ordered KIn₀.₅Ga₀.₅Te₂ (C2)
functional: DFT-r2SCAN
mean atomic volume: 38.6 Å3/atom

In₂NiCu₂Ag₃ (R3m)
functional: DFT-PBEsol
mean atomic volume: 15.6 Å3/atom

ordered SrZr₀.₇₅Hf₀.₂₅O₃ (P4/mmm), at 2 gigapascals
functional: PET-OMAD-S (machine-learned potential)
mean atomic volume: 13.8 Å3/atom

α-zirconium monosilicide
functional: DFT-PBEsol
mean atomic volume: 17.3 Å3/atom
expt.: volume 17.41 Å³/atom (diffraction)

CuPt₅P (P4/mmm), -1.2% [100] uniaxial strain
functional: BEEF-vdW
mean atomic volume: 15.4 Å3/atom

Sr2Nb2O7 (Cmc21), -0.8% uniaxial strain along [001]
functional: PET-OMat-S (machine-learned potential)
mean atomic volume: 14.4 Å3/atom
expt.: unstrained Sr2Nb2O7 (Cmc21): volume 13.58 Å³/atom (diffraction)

A15 PtCr₃ (Pm3̄n)
functional: DFT-r2SCAN
remark: doubtful: a missing or small moment may come from starting with too little spin, or none
mean atomic volume: 12.5 Å3/atom
expt.: volume 13.08 Å³/atom (diffraction)

ZnRuLa (P6̄2m)
functional: DFT-r2SCAN
mean atomic volume: 20.0 Å3/atom

Mn3Pd4In (I4/mmm), at 8 GPa
functional: PET-OMat-S (machine-learned potential)
remark: not the ground state
mean atomic volume: 14.9 Å3/atom

Mg4ZrAg5 (P4/mmm)
functional: TM
mean atomic volume: 18.0 Å3/atom

CdNi₂Co (P4/mmm)
functional: DFT-PBEsol
mean atomic volume: 12.5 Å3/atom

NiCo (Pm3̄m)
functional: PET-OMat-S (machine-learned potential)
mean atomic volume: 10.9 Å3/atom

MgPb₅Se₃Te₃ (P3m1)
functional: DFT-PBEsol
mean atomic volume: 29.3 Å3/atom

ordered Sn₀.₅Ge₀.₅Pb₄ (Imm2)
functional: revTPSS
mean atomic volume: 39.0 Å3/atom

NiLiNa₂H₆ (Fm3̄m), at 9 gigapascals
functional: MACE-MPA-0 (machine-learned potential)
mean atomic volume: 7.8 Å3/atom

MoTa₂Ti (F4̄3m)
functional: PET-OMat-S (machine-learned potential)
mean atomic volume: 17.2 Å3/atom